Calculated properties

Task: estimate the PBEsol result for Si₂Sn (I4̄m2) (remark: doubtful: two programs disagree under PBEsol).
Answer: mean lattice thermal conductivity at 300 K 39.54 W/(m K), lattice thermal conductivity across the c axis at 300 K 43.92 W/(m K) and mean lattice thermal conductivity at 300 K with a single isotope of each element 43.57 W/(m K)

Q: What does HSE06 give for Al₅C₃N (P6₃mc)?
A: The theoretical band gap is 1.7 eV.
In the lab, Al5C3N (alloy, P63/mmc) shows a band gap of 2.2 eV.

Q: What does r²SCAN give for AsBa₂F₂SbZn₂ (P4mm) (ε_[100] = -1.5%, uniaxial)?
A: The volume is 23 Å³/atom.

Q: What does r²SCAN give for HfSc2Ru3 (P4/mmm)?
A: The volume is 16 Å³/atom.

Q: What does PBEsol give for CdLi₂MgSb₂ (P4̄m2)?
A: The mean electron mass is 0.11 m_e.

Task: estimate the PBEsol result for LaNbO₄ (lanthanum niobate) (P2/c) (remark: without LO-TO splitting).
Answer: top optical phonon 775 cm-1
In the lab, LaNbO4 (monoclinic fergusonite, C2/c) shows a highest zone-centre phonon of 803.4 cm⁻¹ (powder, 300 K, Raman spectroscopy).

Q: What does r2SCAN+D3(BJ) give for AuInSn (P4₂/mmc) (remark: doubtful: it includes the strain energy of another functional's geometry)?
A: The energy relative to the F-43m structure is 1.11 meV/atom.

Q: What does r²SCAN give for CaGa₂In₂ (P3̄m1)?
A: The resistivity times mean free path, ρλ (along c) is 17.86 10⁻¹⁶ Ω m².